Simulation summary

1. Pd5AuAg2 (space group P2/m): HISS volume 16 Å³ per atom
2. Au₄Sr₄As₃P (space group Imm2), -1.5% isotropic strain within the (001) plane: MACE-MPA-0 (machine-learned potential) energy relative to the unstrained cell 2.396 meV/atom, mean in-plane stress, positive in tension -0.981 GPa
3. Au₈Zr₃Hf (space group Immm): PET-OMAD-S (machine-learned potential) lowest optical phonon at the zone centre (negative if imaginary) 41.02 cm⁻¹
4. In₂Se (indium(I) selenide) (space group P-3m1), -0.5% isotropic strain within the (11-20) plane: TM volume 26 Å³ per atom
5. Ag₂PbSe₂ (space group I4/mmm): HSE06 density 8.286 g/cm³, mean distance to the nearest neighbour 2.887 Å, lattice constant a 4.025 Å, lattice constant c 14.37 Å, mean distance from the Pb site to its 8 nearest neighbours 3.299 Å
6. Cs₃ClBr₂ (space group P-3m1): PBEsol elastic constant C33 17.79 GPa, elastic constant C44 10.15 GPa, Poisson's ratio (Hill average) 0.303, longitudinal speed of sound in a polycrystal 2.406 km/s, transverse speed of sound in a polycrystal 1.280 km/s, elastic Debye temperature 119.9 K
7. Cd₄Mg₂S₃Se₃ (space group P3m1), -1% isotropic strain within the (0001) plane: PBEsol energy relative to the unstrained cell 1.388 meV/atom, mean in-plane stress, positive in tension -0.866 GPa
8. In₅GaAs₃Bi₃ (space group P3m1): PET-MAD-S 1.6 (machine-learned potential) (remark: without LO-TO splitting) highest zone-center phonon 244 cm⁻¹
9. WY₆O₁₂ (space group R-3), +1.5% isotropic strain within the (11-20) plane: PBEsol (remark: without LO-TO splitting) highest zone-center phonon 768 cm⁻¹
10. Co₂ZrSc (space group Cmmm): r2SCAN (remark: doubtful: two programs disagree under PBEsol) magnetic moment 0.3 μB per atom
11. CdO (cadmium oxide) (space group R3m): PBEsol (remark: without LO-TO splitting) highest zone-center phonon 452 cm⁻¹; vs lab value: CdO (rocksalt, Fm-3m): highest zone-centre phonon = 262 cm⁻¹ (infrared measurements)
12. CsRbNa2Se2 (space group P4mm): PBEsol lowest optical phonon at the zone centre (negative if imaginary) 54.33 cm⁻¹, mean electronic relative permittivity 4.128, mean lattice thermal conductivity at 300 K 0.984 W/(m K), lattice thermal conductivity across the c axis at 300 K 1.117 W/(m K), lattice thermal conductivity along the c axis at 300 K 0.719 W/(m K), mean lattice thermal conductivity at 300 K with a single isotope of each element 0.987 W/(m K)
13. SnCuAg₂ (space group Imm2): LDA (remark: doubtful: it includes the strain energy of another functional's geometry) formation energy 0.1 eV per atom
14. NiCo₄Fe (space group P3m1): PBEsol theoretical band gap 0.0 eV
15. K3Sc3Se2STe3 (space group Cm), +0.8% uniaxial strain along [100]: r2SCAN+SOC energy relative to the unstrained cell 0.358 meV/atom, uniaxial stress, positive in tension 0.501 GPa
16. LaGeAl (space group P-6m2): r2SCAN volume 24 Å³ per atom; vs lab value: LaGeAl (I41md): volume = 23.23 Å³/atom (diffraction)